Simulation summary

DFT-PBEsol predicts that orthorhombic intermetallic Ag3Cu2NiSn2 in Pmm2, #25 has a volume per atom of 16 Å3/atom. r2SCAN+rVV10 predicts that trigonal lead zirconium nitride (PbZrN2) in P3m1, #156 has a volume per atom of 20 Å3/atom. DFT-PBEsol predicts that tetragonal niobium boride (Nb2B) in I4/mcm, #140 has a volume per atom of 13 Å3/atom. DFT-PBE gives cubic lithium zinc cadmium arsenide (Li4ZnCd3As4) in P-43m, #215 (under 2 GPa pressure) a volume per atom of 20 Å3/atom. rigid-ion Morse (force field) gives cubic gadolinium(III) oxide a volume per atom of 16 Å3/atom. Measurements on it find a volume of 15.70 Å³/atom (diffraction). PET-OMat-S (machine-learned potential) gives TaSb2VO10 in Amm2 a volume per atom of 16 Å3/atom. r2SCAN+D3(BJ) predicts that 2H-PbI2 in P-3m1 (-0.75% biaxial strain in the (0001) plane) has a volume per atom of 43 Å3/atom. Measurements on unstrained PbI2 (P-3m1) find a volume of 41.79 Å³/atom (diffraction). DFT (LDA) gives tetragonal lanthanum silicide (La3Si2) in P4/mbm, #127 (-0.8% (001) biaxial strain) a volume per atom of 26 Å3/atom.